| Formula | Symmetry | Case | Functional | Result | measured |
|---|---|---|---|---|---|
| NdCd4 | Imma | - | r2SCAN | mean atomic volume 24.3 Å^3/atom | - |
| MoFeGe | F-43m | - | rev-vdW-DF2 | mean atomic volume 14.6 Å^3/atom | - |
| TaNbN2(10-11) | P-6m2 | - | r2SCAN | γ_surf 2.90 J m⁻² | - |
| Mg4VO5 | R-3m | temperature: 300 | Boltzmann equation in PET-OMat, on a structure that the potential relaxed and DFT didn't | mean phonon thermal conductivity κph at room temperature from the Peierls-Boltzmann equation with a learned interatomic potential 20.35 W/m-K; lattice thermal conductivity along the most conductive direction at room temperature from the Boltzmann transport equation with a machine-learned potential 22.74 W/m-K; MLIP-BTE phonon thermal conductivity at room temperature, minimised over all directions 15.58 W/m-K; ratio of maximum to minimum directional lattice thermal conductivity at room temperature from the Boltzmann transport equation with a machine learning interatomic potential 1.46; isotropic average of κl at room temperature in the absence of isotopic disorder (MLFF-based Boltzmann transport calculation) 21.64 W/m-K; average fractional linewidth Γ/ω at room temperature from the phonon BTE with an ML potential 0.96 % | - |
| Rb6CaO4 | P6_3mc | temperature: 300 | Boltzmann equation in PET-MAD, on a structure that the potential relaxed and DFT didn't | mean phonon thermal conductivity κph at room temperature from the Peierls-Boltzmann equation with a learned interatomic potential 0.87 W/m-K; lattice thermal conductivity along the most conductive direction at room temperature from the Boltzmann transport equation with a machine-learned potential 0.95 W/m-K; MLIP-BTE phonon thermal conductivity at room temperature, minimised over all directions 0.82 W/m-K; ratio of maximum to minimum directional lattice thermal conductivity at room temperature from the Boltzmann transport equation with a machine learning interatomic potential 1.15; isotropic average of κl at room temperature in the absence of isotopic disorder (MLFF-based Boltzmann transport calculation) 0.87 W/m-K; average fractional linewidth Γ/ω at room temperature from the phonon BTE with an ML potential 5.82 % | - |
| silicon dicarbide(101) | P4_32_12 | - | r2SCAN | γ_surf 1.20 J m⁻² | - |
| WO2 | Pbcn | - | r2SCAN+rVV10 | compression modulus 293 GPa | - |
| ZnO | P42/mnm | temperature: 300 | HSE06 | maximum directional lattice thermal conductivity κ_lat at room temperature (BTE with HSE06 force constants) 36.81 W/m-K; mean phonon thermal conductivity κph at room temperature for isotopically pure material (Boltzmann transport, HSE06) 35.19 W/m-K; 4-phonon scattering normalised by total scattering for heat-transporting modes at room temperature (phonon Boltzmann equation, HSE06 hybrid DFT) 10.7 %; Λ at κ_cum/κL = 0.5 (HSE06 phonon BTE, 300 K) 152.0 nm; HSE06 lattice thermal conductivity in the a direction at room temperature from the phonon BTE 30.95 W/m-K; κph,b (300 K, HSE06 BTE) 30.95 W/m-K | ZnO (wurtzite, P63mc): thermal conductivity 60 W/(m K) (in the basal plane) |
| Ti2W3Re2Os | R-3m | - | r2SCAN | mass density 16.52 g/cm^3; decomposition energy (negative if stable) 59 meV/atom; E_coh 7.36 eV per atom; electronic DOS g(EF) 0.33 per eV per atom | - |
| BeFeF4 | Cmcm | - | HSE06 | theoretical minimum direct energy gap 4.32 eV | - |
| Zn2Te3O8 | C2/c | temperature: 900, bands: hse06, carriers: electrons, doping: 19 | phonons at Γ and the response to a field (r2SCAN) | static dielectric constant εs (AMSET input) 17.0; effective polar optical phonon energy 52 meV | - |
| GeSbTe3 | P-31m | - | r2SCAN+rVV10 | a-axis lattice thermal conductivity at room temperature (r2SCAN, phonon BTE) 2.17 W/m-K; r2SCAN lattice thermal conductivity κL in the b direction at room temperature from the phonon Boltzmann equation 2.17 W/m-K; κL along c at room temperature (r2SCAN-BTE) 0.86 W/m-K; Λ50 at room temperature (phonon BTE, r2SCAN) 32.4 nm; isotopically pure average lattice thermal conductivity at room temperature (r2SCAN, BTE) 1.74 W/m-K; 4-phonon to total scattering rate ratio for heat-carrying modes (phonon BTE, r2SCAN, 300 K) 8.6 % | - |
| Lu2Cu6ScIn3O12 | R-3 | - | r2SCAN+U | mass density 6.58 g/cm^3; decomposition energy (negative if stable) 17 meV/atom | - |
| Cu2FeO2(BO3) | P2_1/c | - | r2SCAN+U | compression modulus 148 GPa | - |
| Mo10Re3Al(110) | P4/mmm | - | r2SCAN | γ_surf 2.91 J m⁻² | - |
| Mg2TaN3 | C2/c | gap: HSE06, wavelength: 193, period: 100, width: 30, height: 150 | Meep, on r2SCAN with the gap of HSE06 | extinction ratio of the wire grid at 193 nm 25.3 dB; transmittance of the wire-grid polariser at a wavelength of 193 nm 28 % | - |
| bismuth selenobromide | Pnma | - | r2SCAN+D4 | mean atomic volume 30.3 Å^3/atom | - |
| Be2BAsSeS | P3m1 | temperature: 300 | Boltzmann equation in r2SCAN | avg. lattice thermal conductivity (LTC) at room temperature with the r2SCAN meta-GGA 101.2 W/m-K; lattice thermal conductivity along the least conductive direction at room temperature (BTE, r2SCAN) 59.07 W/m-K; anisotropy factor κ_lat(max)/κ_lat(min) at room temperature from the BTE with the r2SCAN meta-GGA 2.07; mean relative phonon linewidth at room temperature (BTE, r2SCAN) 0.19 %; coherence fraction κC/(κP + κC) at room temperature from r2SCAN BTE calculations 0.13 % | - |
| Be2Sn2As3P | C2 | - | r2SCAN | shear modulus 49 GPa; Young's modulus E 119 GPa | - |
| SrAg2SiSe4 | Ama2 | - | r2SCAN | total magnetic moment per atom 0.00 μ_B/atom | - |
| tantalum disilicide(101) | I4/mmm | - | r2SCAN | work function 4.90 eV | TaSi2 (P6222): work function 4.71 eV (298 K) |
| strontium peroxide | P3_121 | - | r2SCAN+rVV10 | mean atomic volume 15.1 Å^3/atom | SrO2 (I4/mmm): volume 13.76 Å³/atom (diffraction) |
| Sn3As2Te | P-3m1 | - | linear response in PBEsol | electron-phonon coupling strength 0.74 | - |
| Zn5Se3Cl4 | C2/m | - | G0W0 with spin-orbit coupling | theoretical E_gap 3.94 eV | - |